DFT (PBEsol) gives AlTaO4 (Pbcn, No. 60) ((001) in-plane biaxial strain of +0.5%) a lattice constant a of 4.497 Å, a lattice constant b of 11.35 Å, a lattice constant c of 4.747 Å, a density of 7.453 g/cm³, a mean distance to the nearest neighbour of 1.892 Å and a shortest distance from Al to its first shell of neighbours of 1.878 Å. Measurements on AlTaO4 (Pbcn) find a = 4.473, b = 11.308, c = 4.775 Å (diffraction, on the paper's own axes). Measurements on unstrained AlTaO4 (alumotantite, Pbcn) find a density of 7.47 g/cm³.